Calculated properties

[GAM] MnSe (space group Cmc21): atomic volume = 27.2 Å3/atom; vs measured: MnSe (P63mc): volume 24.70 Å³/atom (diffraction)
[DFT (PBEsol)] KLi6PO6 (space group R-3m): atomic volume = 8.6 Å3/atom
[DFT-LDA] MgHg2STe2 (space group P3m1): atomic volume = 29.4 Å3/atom
[r2SCAN+D4] AuPS2 (space group Cm), +2.4% uniaxial strain parallel to [001]: atomic volume = 22.0 Å3/atom
[r2SCAN meta-GGA] potassium hexafluororuthenate(V) (KRuF6) (space group P312): atomic volume = 18.4 Å3/atom
[PET-OMat-S (machine-learned potential)] Fe5Al4Si (space group P4/mmm), +1.5% biaxial strain parallel to (110): atomic volume = 11.8 Å3/atom
[DFT-LDA] 2H-molybdenum ditelluride, -1.5% uniaxial strain parallel to [1-100]: atomic volume = 23.9 Å3/atom; vs measured: unstrained MoTe2 (P63/mmc): volume 24.96 Å³/atom (diffraction)
[DFT-LDA] Ca2AsPS6 (space group R3): atomic volume = 22.5 Å3/atom